Calculated properties

| Formula | Symmetry | System | Method | Remark | Result | measured |
|---|---|---|---|---|---|---|
| Rb2GeF4Br2 | I4/mmm | +1.5% biaxial strain in the (100) plane | hybrid DFT (HSE06) | - | theoretical min. direct gap 5.429 eV | - |
| Ga2BP3 | P3m1 | -2.25% biaxial strain in the (0001) plane | TPSSh | - | theoretical min. direct gap 1.806 eV | - |
| 1T-hafnium disulfide | - | +3% uniaxial strain along [1-100], other dimensions held | DFT (LDA) | - | theoretical min. direct gap 1.458 eV | - |
| GeSi5C6 | P31m | - | PBEsol+D3 | - | theoretical min. direct gap 2.187 eV | - |
| MgBi2HfO6 | R3 | +3% shear strain between [11-20] and [0001] | BLYP | - | theoretical min. direct gap 3.478 eV | - |
| BiAs3S2Te4 | R3m | on the lattice of BiSb3S2Te4 | HSE06+D3(BJ) | - | theoretical min. direct gap 0.616 eV | - |
| chalcopyrite silver aluminum telluride | - | +1.6% uniaxial strain along [110] | WC | - | theoretical min. direct gap 1.023 eV | unstrained AgAlTe2 (I-42d): band gap = 2.3 eV |
| BeHg4Se5 | I-4 | +2% biaxial strain in the (001) plane | r²SCAN+D3(BJ) | doubtful: the gap is so narrow that the bands may be crossed or inverted | theoretical min. direct gap 0.046 eV | - |
| ordered AlAs0.25Sb0.75 | P-4m2 | +2% uniaxial strain along [100] | hybrid DFT (HSE06) | - | theoretical min. direct gap 1.454 eV | - |
| ordered Sn0.5Si0.5O2 | Cmmm | -4.5% biaxial strain in the (001) plane, other dimensions held | hybrid DFT (HSE06) | - | theoretical min. direct gap 5.475 eV | - |
| Mg2Cd3HgSe6 | P3m1 | - | hybrid DFT (HSE06) | - | theoretical min. direct gap 1.329 eV | - |
| ordered Si0.5Ge0.5 | P-3m1 | - | HSEsol | - | theoretical min. direct gap 0.732 eV | - |
| ScVO4 (scandium vanadate) | I41/a | on the lattice of LuVO4 | hybrid DFT (HSE06) | - | theoretical min. direct gap 4.085 eV | unstrained ScVO4 (I41/amd): optical gap = 3.49 eV (77 K, lowest band of the luminescence excitation spectrum) |
| PbZn3S4 | P-43m | - | DFT-PBEsol | - | theoretical min. direct gap 1.760 eV | - |
| YSeF (yttrium fluoroselenide) | P63mc | - | SCAN+rVV10 | - | theoretical min. direct gap 3.130 eV | - |
| Rb2NbSeBr3F2 | Fmm2 | - | hybrid DFT (HSE06) | - | theoretical min. direct gap 2.751 eV; harmonic mean of the directional hole effective masses 1.365 m_e | - |